DFT results

1. Ge8 Si1 Sn1 (Cm, No. 8): PET-MAD-S 1.6 (machine-learned potential) cell volume per atom 24 Å^3/atom
2. Cd1 Pb1 S1 Se1 (R3m, No. 160): DFT-PBE cell volume per atom 25 Å^3/atom
3. ScIn2Al3N6 (P3m1): DFT-PBE cell volume per atom 13 Å^3/atom
4. Ag1 Ni1 (R-3m, No. 166): EAM (force field) cell volume per atom 15 Å^3/atom
5. Co1 Fe1 Ni1 (I4mm, No. 107): MEAM (force field) cell volume per atom 11 Å^3/atom
6. ZrTiO4 (zirconium titanate) (Pmc2_1, No. 26): DFT-PBEsol cell volume per atom 18 Å^3/atom
7. Al1 Ga9 In2 N12 (P31m, No. 157): GFN1-xTB (tight binding) cell volume per atom 14 Å^3/atom
8. TiO2 (titanium(IV) oxide) (Pnma, No. 62): rigid-ion Morse (force field) (remark: doubtful) cell volume per atom 17 Å^3/atom [observed: TiO2 (P42/mnm): volume 10.41 Å³/atom (diffraction)]
9. GeSc2Te3S (Imm2): DFT (LDA) cell volume per atom 25 Å^3/atom
10. As1 In6 P3 Sb2 (Cm, No. 8): MACE-MPA-0 (machine-learned potential) cell volume per atom 30 Å^3/atom
11. C1 Cr2 N1 Nb2 (P4mm, No. 99): DFT-r2SCAN cell volume per atom 11 Å^3/atom
12. WMoS4 (Cm): PET-OMAD-S+D3(BJ) (machine-learned potential) cell volume per atom 16 Å^3/atom
13. Mn1 Se2 Zn1 (P3m1, No. 156): PET-OMat-S (machine-learned potential) cell volume per atom 25 Å^3/atom
14. Ge2 Si1 Sn1 (P-4m2, No. 115): DFT (LDA) cell volume per atom 24 Å^3/atom
15. BAlAsSb (R3m): MACE-MPA-0 (machine-learned potential) cell volume per atom 21 Å^3/atom
16. Na6ZnSn2 (C2/m): DFT-PBEsol cell volume per atom 28 Å^3/atom [observed: volume 28.26 Å³/atom (293 K, diffraction)]
17. Cu1 Li2 O8 W2 (P-1, No. 2): DFT-PBE cell volume per atom 11 Å^3/atom [observed: volume 10.64 Å³/atom (diffraction)]
18. Sr2CuO3 (Immm): DFT-PBEsol cell volume per atom 14 Å^3/atom [observed: volume 14.54 Å³/atom (diffraction)]
19. Fe1 Te2 Zr6 (P-62m, No. 189): DFT-r2SCAN cell volume per atom 21 Å^3/atom
20. Si4 Ti1 V1 (Pm, No. 6): DFT-PBE cell volume per atom 14 Å^3/atom
21. Hf1 Nb1 Si12 Ta4 (I222, No. 23): DFT-r2SCAN cell volume per atom 15 Å^3/atom
22. Hg1 Mg3 S2 Se2 (P3m1, No. 156): DFT-r2SCAN cell volume per atom 25 Å^3/atom
23. In2Ga2AsP3 (Pm): PET-OMat-S (machine-learned potential) cell volume per atom 24 Å^3/atom
24. As1 Br1 Mg2 (P-6m2, No. 187): TPSS cell volume per atom 26 Å^3/atom
25. Fe1 Ni1 Si1 (Cmcm, No. 63): PET-OMat-S (machine-learned potential) (remark: not the ground state) cell volume per atom 11 Å^3/atom
26. B19 MoPt: PET-MAD-S 1.6 (machine-learned potential) cell volume per atom 15 Å^3/atom
27. C3 Hf2 Ti1 (I4/mmm, No. 139): SevenNet-0 (machine-learned potential) cell volume per atom 12 Å^3/atom
28. EuMg2Bi2 (P-3m1): PET-OMat-S (machine-learned potential) cell volume per atom 32 Å^3/atom [observed: volume 30.90 Å³/atom (173 K, diffraction)]
29. SiGe7 (P-43m): SCAN cell volume per atom 22 Å^3/atom
30. Al1 Ga1 In3 N2 Sb3 (Cm, No. 8): PET-MAD-S 1.6 (machine-learned potential) cell volume per atom 23 Å^3/atom
31. Al1 As1 Bi1 Fe1 O6 (R3, No. 146): PET-OMat-S (machine-learned potential) cell volume per atom 13 Å^3/atom
32. thiospinel FeSc2S4: MACE-MPA-0 (machine-learned potential) cell volume per atom 21 Å^3/atom [observed: volume 20.82 Å³/atom (diffraction)]